We ran Boltzmann equation in PET-MAD, on a structure that the potential relaxed and DFT didn't on Ga2BiP [I-42d] (temperature: 300) and found that its direction-averaged lattice thermal conductivity at 300 K from the phonon BTE with a machine-learning interatomic potential is 10.77 W/m-K, its largest principal value of the lattice thermal conductivity tensor at 300 K (machine learning interatomic potential, phonon BTE) is 11.61 W/m-K, its Boltzmann-transport lattice thermal conductivity κ_l along the poorest-conducting direction at 300 K from a machine-learned force field is 9.08 W/m-K, its lattice thermal conductivity anisotropy ratio κ_max/κ_min at 300 K (BTE, machine-learned potential) is 1.28, its average isotopically pure lattice thermal conductivity at 300 K (BTE, machine-learning potential) is 10.88 W/m-K and its mean relative phonon linewidth at 300 K (BTE, machine-learning potential) is 0.60 %.

When Si3N4 (phase not stated) is measured, the thermal conductivity is 19 W/(m K) (ceramic, hot pressed). We ran Boltzmann equation in PET-MAD, on a structure that the potential relaxed and DFT didn't on Si3N4 [Fd-3m] (temperature: 300) and found that its direction-averaged lattice thermal conductivity at 300 K from the phonon BTE with a machine-learning interatomic potential is 105.99 W/m-K, its largest principal value of the lattice thermal conductivity tensor at 300 K (machine learning interatomic potential, phonon BTE) is 105.99 W/m-K, its Boltzmann-transport lattice thermal conductivity κ_l along the poorest-conducting direction at 300 K from a machine-learned force field is 105.99 W/m-K, its lattice thermal conductivity anisotropy ratio κ_max/κ_min at 300 K (BTE, machine-learned potential) is 1.00, its average isotopically pure lattice thermal conductivity at 300 K (BTE, machine-learning potential) is 109.05 W/m-K and its mean relative phonon linewidth at 300 K (BTE, machine-learning potential) is 0.32 %.

We ran Boltzmann equation in PET-OMat, on a structure that the potential relaxed and DFT didn't on Sr3ScGaO6 [R-3c] (temperature: 300) and found that its direction-averaged lattice thermal conductivity at 300 K from the phonon BTE with a machine-learning interatomic potential is 4.85 W/m-K, its largest principal value of the lattice thermal conductivity tensor at 300 K (machine learning interatomic potential, phonon BTE) is 6.91 W/m-K, its Boltzmann-transport lattice thermal conductivity κ_l along the poorest-conducting direction at 300 K from a machine-learned force field is 3.82 W/m-K, its lattice thermal conductivity anisotropy ratio κ_max/κ_min at 300 K (BTE, machine-learned potential) is 1.81, its average isotopically pure lattice thermal conductivity at 300 K (BTE, machine-learning potential) is 4.87 W/m-K and its mean relative phonon linewidth at 300 K (BTE, machine-learning potential) is 2.89 %.

Experiment gives MgAl2O4 (Fd-3m) a thermal conductivity of 23 W/(m K) (single crystal, 303 K, digitized by NIST from a figure with several data sets). When MgAl2O4 spinel (temperature: 300) is calculated with Boltzmann equation in PET-MAD, on a structure that the potential relaxed and DFT didn't, the direction-averaged lattice thermal conductivity at 300 K from the phonon BTE with a machine-learning interatomic potential is 33.59 W/m-K, the largest principal value of the lattice thermal conductivity tensor at 300 K (machine learning interatomic potential, phonon BTE) is 33.59 W/m-K, the Boltzmann-transport lattice thermal conductivity κ_l along the poorest-conducting direction at 300 K from a machine-learned force field is 33.59 W/m-K, the lattice thermal conductivity anisotropy ratio κ_max/κ_min at 300 K (BTE, machine-learned potential) is 1.00, the average isotopically pure lattice thermal conductivity at 300 K (BTE, machine-learning potential) is 34.04 W/m-K and the mean relative phonon linewidth at 300 K (BTE, machine-learning potential) is 0.79 %.

We ran Boltzmann equation in PET-OMat, on a structure that the potential relaxed and DFT didn't on YCu3Cr4O12 [Im-3] (temperature: 300) (remark: without scattering by spins) and found that its direction-averaged lattice thermal conductivity at 300 K from the phonon BTE with a machine-learning interatomic potential is 5.90 W/m-K, its largest principal value of the lattice thermal conductivity tensor at 300 K (machine learning interatomic potential, phonon BTE) is 5.90 W/m-K, its Boltzmann-transport lattice thermal conductivity κ_l along the poorest-conducting direction at 300 K from a machine-learned force field is 5.90 W/m-K, its lattice thermal conductivity anisotropy ratio κ_max/κ_min at 300 K (BTE, machine-learned potential) is 1.00, its average isotopically pure lattice thermal conductivity at 300 K (BTE, machine-learning potential) is 5.93 W/m-K and its MLIP lattice thermal conductivity in the a direction at 300 K from the phonon BTE is 5.90 W/m-K.

We ran Boltzmann equation in PET-MAD, on a structure that the potential relaxed and DFT didn't on InGeSe [R-3m] (temperature: 300, grain: 20) and found that its direction-averaged lattice thermal conductivity at 300 K from the phonon BTE with a machine-learning interatomic potential is 11.39 W/m-K, its largest principal value of the lattice thermal conductivity tensor at 300 K (machine learning interatomic potential, phonon BTE) is 16.30 W/m-K, its Boltzmann-transport lattice thermal conductivity κ_l along the poorest-conducting direction at 300 K from a machine-learned force field is 1.55 W/m-K, its lattice thermal conductivity anisotropy ratio κ_max/κ_min at 300 K (BTE, machine-learned potential) is 10.51, its average isotopically pure lattice thermal conductivity at 300 K (BTE, machine-learning potential) is 11.90 W/m-K and its mean relative phonon linewidth at 300 K (BTE, machine-learning potential) is 0.65 %.

We ran Boltzmann equation in PET-MAD, on a structure that the potential relaxed and DFT didn't on AgCdAlTe3 [Cm] (temperature: 300) and found that its direction-averaged lattice thermal conductivity at 300 K from the phonon BTE with a machine-learning interatomic potential is 2.45 W/m-K, its largest principal value of the lattice thermal conductivity tensor at 300 K (machine learning interatomic potential, phonon BTE) is 2.55 W/m-K, its Boltzmann-transport lattice thermal conductivity κ_l along the poorest-conducting direction at 300 K from a machine-learned force field is 2.32 W/m-K, its lattice thermal conductivity anisotropy ratio κ_max/κ_min at 300 K (BTE, machine-learned potential) is 1.10, its average isotopically pure lattice thermal conductivity at 300 K (BTE, machine-learning potential) is 2.47 W/m-K and its mean relative phonon linewidth at 300 K (BTE, machine-learning potential) is 2.69 %.

When V2O5 (Pmmn) is measured, the thermal conductivity is 4.4 W/(m K) (298 K). When orthorhombic V2O5 [Pmmn] (temperature: 300) is calculated with Boltzmann equation in PET-MAD, on a structure that the potential relaxed and DFT didn't, the direction-averaged lattice thermal conductivity at 300 K from the phonon BTE with a machine-learning interatomic potential is 5.52 W/m-K, the largest principal value of the lattice thermal conductivity tensor at 300 K (machine learning interatomic potential, phonon BTE) is 9.22 W/m-K, the Boltzmann-transport lattice thermal conductivity κ_l along the poorest-conducting direction at 300 K from a machine-learned force field is 2.05 W/m-K, the lattice thermal conductivity anisotropy ratio κ_max/κ_min at 300 K (BTE, machine-learned potential) is 4.49, the average isotopically pure lattice thermal conductivity at 300 K (BTE, machine-learning potential) is 5.54 W/m-K and the mean relative phonon linewidth at 300 K (BTE, machine-learning potential) is 2.71 %.